Calculated properties

- body-centered cubic Mo(1 1 0), 11.1 Å thick film: r2SCAN meta-GGA work function Φ 4.5 eV; vs experiment: work function = 4.95 eV ((110) face)
- Hg$_2$ZnTe$_2$S (space group Cm): PET-MAD-S 1.6 (machine-learned potential) arithmetic mean of the Voigt and Reuss shear moduli 17.00 GPa, Hill Young's modulus E$_H$ 45.46 GPa, frequency of the highest optical mode at Γ in the computed cell 288.1 cm^-1, Hg$_2$ZnTe$_3$–Hg$_2$ZnS$_3$ mixing energy (Imm2 endmembers as reference) 20.91 meV per atom, polycrystalline Poisson's ratio ν (Hill average) 0.337, speed of sound (longitudinal, polycrystalline) 3.135 km/s